crystal; space group; theory; result; measured
Mo2C; Pbcn; BEEF-vdW; "a-axis lattice constant 4.756 angstrom; unit-cell parameter b 6.063 angstrom; unit-cell parameter c 5.221 angstrom"; a = 4.737, b = 6.032, c = 5.202 Å (powder XRD, on the paper's own axes)
rock-salt KCl; Fm-3m; r2SCAN-L; calculated band gap 5.57 eV; band gap = 8.5 eV (NaCl structure, approximate value)